DFT results

crystal, symmetry, system, method, remark, result, experiment
K3SbTe4, I-43m, -, mBJ, -, hole mass (harmonic mean over directions) 1.085 m_e, -
intermetallic NiAg2In, I4/mmm, -, MACE-MPA-0 (machine-learned potential), -, elastic constant C44 36.16 GPa; Poisson's ratio (Hill average) 0.406, -
Ca2MgO3, P-3m1, -, r2SCAN+D4, -, lowest optical phonon at the zone centre (negative if imaginary) 168.2 cm⁻¹; mean electronic relative permittivity 3.454; long-wavelength refractive index (mean over directions) 1.858; birefringence (extraordinary less ordinary index) -0.001, -
ordered Mg0.75Cd0.25O, Cmmm, -, r²SCAN, -, calculated smallest direct gap 3.305 eV, -
Lu2S2BrI, Pmm2, -, MACE-MPA-0+D3(BJ) (machine-learned potential), -, lowest optical phonon at the zone centre (negative if imaginary) 42.30 cm⁻¹, -
wolframite-type magnesium tungsten oxide, P2/c, -, PET-OMAD-S (machine-learned potential), -, volume 11.0 Å³ per atom, volume = 11.00 Å³/atom (diffraction)
intermetallic Y2AgSn, Fm-3m, -, LDA, -, volume 23.4 Å³ per atom, -
ordered PdS0.5Se0.5, P-4m2, -, r²SCAN, -, bulk modulus 100 GPa, -
intermetallic NiLi, Pm-3m, -, HSE12s+SOC, -, density of states within about 0.2 eV of the Fermi level 0.476 states/eV per atom; mean Fermi velocity 6.307 10⁵ m/s, -
intermetallic Mn2Fe4Al3In3, I4/mmm, -, HSE06, -, density of states within about 0.4 eV of the Fermi level 0.302 states/eV per atom; spin polarisation near the Fermi level -8.64 %; largest spin moment on one atom 4.291 μB, -
Ga2S3, Imm2, +0.5% biaxial strain in the (001) plane, GW (G₀W₀@r2SCAN), -, calculated band gap 3.06 eV, "unstrained Ga2S3 (α, monoclinic, Cc): optical gap = 3.44 eV"
strontium magnesium selenide SrMgSe4, I222, -, MACE-MPA-0 (machine-learned potential), -, lowest optical phonon at the zone centre (negative if imaginary) 58.52 cm⁻¹, -
Zr8Pt2CuNi, I4/mmm, -, EAM (force field), -, transverse speed of sound in a polycrystal 1.965 km/s; elastic Debye temperature 244.5 K, -
intermetallic TiTa4Mo, C2/m, +1.5% uniaxial strain along [100], EAM (force field), -, volume 17.6 Å³ per atom, -
ordered Ge0.1Si0.9, Imm2, -, CAM-B3LYP, -, calculated smallest direct gap 4.242 eV, -
ordered Ba0.25Sr0.75O, P6_3/mmc, -, rigid-ion Morse (force field), -, volume 18.2 Å³ per atom, -
Ba3As2O8, R-3m, on the lattice of Ba3Ta2O8, r²SCAN, without LO-TO splitting, top optical phonon 820 cm⁻¹, -
Br2ICl, C2/m, -, HSE06+D3, without LO-TO splitting, top optical phonon 279 cm⁻¹, -
LaTiN2, P4/mmm, on the lattice of LaMoN2, PBEsol, -, "density of states within about 0.2 eV of the Fermi level 0.507 states/eV per atom; mean Fermi velocity 2.742 10⁵ m/s; Drude plasma energy (mean over directions) 3.066 eV; Drude plasma energy (in the basal plane) 2.284 eV; Drude plasma energy (along c) 4.215 eV; resistivity times mean free path, ρλ (mean over directions) 18.80 10⁻¹⁶ Ω m²", -
Na2SrGeCl6, R3, -, HSE06, doubtful, hole mass (harmonic mean over directions) 3.375 m_e, -
ordered AlAs0.8Sb0.2, I-4, -, SCAN, doubtful: it includes the strain energy of another functional's geometry, energy of formation -0.51 eV per atom, -
barium platinum bismuth oxide BaPtBiO6, P312, +0.5% uniaxial strain along [11-20], PBEsol, -, lowest optical phonon at the zone centre (negative if imaginary) 89.35 cm⁻¹, -
cesium potassium telluride CsKTe, F-43m, -, B3PW91, -, calculated band gap 3.11 eV, -
CoCu2In, P4/mmm, -, LDA, -, mean Fermi velocity 4.027 10⁵ m/s, -
intermetallic InZn2, R-3m, -, MACE-MPA-0 (machine-learned potential), -, volume 21.7 Å³ per atom, -
BiCuSeO, P4/nmm, -0.75% biaxial strain in the (001) plane, r²SCAN, -, calculated band gap 0.65 eV, "unstrained BiCuSeO (tetragonal ZrCuSiAs type, P4/nmm): band gap = 0.8 eV (powder, 300 K, UV-Vis diffuse reflectance)"
intermetallic Y3Ag2Al, P4/mmm, -, PBEsol, -, "resistivity times mean free path, ρλ (in the basal plane) 19.22 10⁻¹⁶ Ω m²; resistivity times mean free path, ρλ (along c) 30.60 10⁻¹⁶ Ω m²; Poisson's ratio (Hill average) 0.306; longitudinal speed of sound in a polycrystal 4.346 km/s; transverse speed of sound in a polycrystal 2.297 km/s; elastic Debye temperature 269.1 K", -
Cd6TeS4Se, Cm, -, PBEsol, -, energy of formation -0.58 eV per atom, -
ordered AlP0.25Sb0.75, I-42m, -, r²SCAN, without LO-TO splitting, top optical phonon 388 cm⁻¹, -
intermetallic Mo3Rh2Pt, P4/mmm, -, SevenNet-0 (machine-learned potential), -, shear modulus (Hill average) 55.45 GPa; Young's modulus (Hill average) 156.2 GPa; elastic constant C11 404.4 GPa; elastic constant C12 172.2 GPa; elastic constant C13 264.4 GPa; elastic constant C33 361.4 GPa, -
Ba3Sr3P3I2Cl, Cm, -, r²SCAN, -, mean electronic relative permittivity 5.069; long-wavelength refractive index (mean over directions) 2.251, -
Ni5Pd3Ag2, C2, -, SevenNet-l3i5 (machine-learned potential), -, transverse speed of sound in a polycrystal 2.344 km/s; elastic Debye temperature 328.1 K, -